Compound & Space group & System & Method & Remark & Result & measured \\
\hline
GeSi$_{5}$ & #156 & - & DFT-PBEsol & - & lowest optical phonon at the zone centre (negative if imaginary) 80.83 cm⁻¹ & - \\
CuPt-ordered In$_{0.5}$Ga$_{0.5}$As & #160 & +2.4% equibiaxial strain in (0001) & PBE0 & doubtful: the run may have ended in a false, metastable or unconverged electronic or spin state & calculated smallest direct gap 0.966 eV & unstrained In0.5Ga0.5As (alloy, F-43m): band gap = 0.81 eV \\
CuAu$_{3}$ & #221 & +1.5% (001) biaxial strain, out-of-plane dimension fixed & PBEsol+D3(BJ) & - & mean Fermi velocity 8.979 10⁵ m/s; energy relative to the unstrained cell 7.991 meV/atom; mean in-plane stress, positive in tension 5.536 GPa & - \\
CrS & #194 & - & hybrid DFT (HSE06) & not the ground state & magnetic moment 1.6 μB per atom & - \\
Ga2BAl3N6 & P31m & +2% biaxial strain in the (0001) plane, other dimensions held & DFT-PBEsol & - & mean distance to the nearest neighbour 1.793 Å; shortest distance from Ga to its first shell of neighbours 1.961 Å; longest distance from Ga to its first shell of neighbours 2.012 Å & - \\
GaP & R-3m & - & PET-OMat-S (machine-learned potential) & - & volume 21 Å³ per atom & GaP (F-43m): volume = 20.24 Å³/atom (diffraction) \\
Cd$_{6}$AgAu & #166 & same cell size and shape as AuAgIn$_{6}$ & DFT-PBE & - & density of states within about 0.2 eV of the Fermi level 0.380 states/eV per atom & - \\
In$_{3}$GaCd$_{2}$O$_{8}$ & #166 & - & DFT (r2SCAN) & doubtful & hole mass (harmonic mean over directions) 1.629 m_e & - \\
ZnO & #216 & - & PW91 & - & volume 12 Å³ per atom & ZnO (P63mc): volume = 11.90 Å³/atom (298 K, diffraction) \\
face-centered cubic Ni & - & - & DFT (r2SCAN) & - & magnetic moment 0.7 μB per atom & saturation moment per atom = 0.6 μB (fcc) \\
GaSbSTe$_{2}$ & - & atomically thin sheet & MACE-MPA-0 (machine-learned potential) & without LO-TO splitting & highest zone-center phonon 208 cm⁻¹ & - \\
SnCdO$_{2}$ & #99 & - & r2SCAN+rVV10 & - & electron effective mass 0.37 electron masses & - \\
VKCsF$_{5}$ & #12 & - & PBE+U & - & largest spin moment on one atom 1.890 μB & - \\
GeHf$_{5}$N$_{8}$ & #6 & - & DFT (r2SCAN) & doubtful: it includes the strain energy of another functional's geometry & formation energy -1.4 eV per atom & - \\
CrNaSe$_{2}$ & #12 & - & DFT-PBE & not the ground state; doubtful & electron effective mass 0.50 electron masses & - \\
TiZrMg$_{2}$O$_{6}$ & #123 & optimized at 5 GPa from an initial P4/mmm cell & DFT-PBE & - & lattice constant a 5.545 Å; lattice constant c 3.961 Å; density 3.868 g/cm³; mean distance to the nearest neighbour 2.097 Å; shortest distance from Ti to another atom 1.897 Å & - \\
ordered Hf$_{0.75}$Ti$_{0.25}$Si$_{2}$ & #21 & - & DFT-PBE & - & lattice constant a 8.545 Å; lattice constant b 8.838 Å; lattice constant c 4.995 Å; density 7.114 g/cm³; mean distance to the nearest neighbour 2.607 Å; shortest distance from Hf to its first shell of neighbours 2.655 Å & - \\
YScO$_{3}$ & #161 & - & MACE-MPA-0 (machine-learned potential) & - & formation energy -3.7 eV per atom & - \\
PbO & Pmn21 & - & PBE+D3(BJ) & - & formation energy -1.1 eV per atom & PbO (α, red, tetragonal, P4/nmm): formation enthalpy = -218.99 kJ/mol (298.15 K) \\
GaFeO$_{3}$ & #155 & at 4 GPa & hybrid DFT (HSE06) & - & calculated band gap 3.8 eV & GaFeO3 (Pna21) at ambient pressure: band gap = 2.3 eV (approximate value) \\
AgPO3 & R3m & - & HSE06@PBE & - & calculated smallest direct gap 3.440 eV & - \\
hexagonal La$_{2}$O$_{2}$S & #164 & - & DFT-PBE & without LO-TO splitting & highest zone-center phonon 393 cm⁻¹ & - \\
GeS & - & sheet, +1.2% biaxial strain in its plane & HSE06@PBE & - & ionization energy 5.0 eV & - \\
Li$_{4}$GeCO$_{6}$ & #5 & at 4 GPa & DFT (r2SCAN) & - & longest distance from O to its first shell of neighbours 1.931 Å; change in volume -5.658 % & - \\
Al$_{5}$InSb$_{6}$ & #157 & - & DFT-PBE & - & volume 31 Å³ per atom & - \\
V$_{4}$TaSc & #216 & - & DFT-PBE & - & formation energy 0.1 eV per atom & - \\
TaRuBa$_{2}$O$_{6}$ & #225 & - & DFT-PBEsol & - & lattice constant a 8.050 Å; density 8.311 g/cm³; mean distance to the nearest neighbour 2.167 Å; shortest distance from Ru to its first shell of neighbours 2.032 Å; longest distance from Ru to its first shell of neighbours 2.032 Å & - \\
Al$_{3}$NPAs & #156 & +2% (0001) biaxial strain, out-of-plane dimension fixed & MACE-MPA-0 (machine-learned potential) & without LO-TO splitting & highest zone-center phonon 640 cm⁻¹ & - \\
Ba2CaWS6 & I4/m & +3% biaxial strain in the (100) plane, other dimensions held & DFT-PBEsol & doubtful: the gap is so narrow that the bands may be inverted & electron effective mass 0.43 electron masses & - \\
BaTe3 & P-421m & -1.2% uniaxial strain along [100] & DFT-PBEsol & - & volume 33 Å³ per atom & - \\
ZrNb$_{4}$N$_{5}$ & #166 & - & DFT-PBE & - & density of states within about 0.2 eV of the Fermi level 0.430 states/eV per atom & - \\
GeSiO4 & P21 & -1.5% biaxial strain in the (001) plane & rigid-ion Morse (force field) & - & volume 17 Å³ per atom & - \\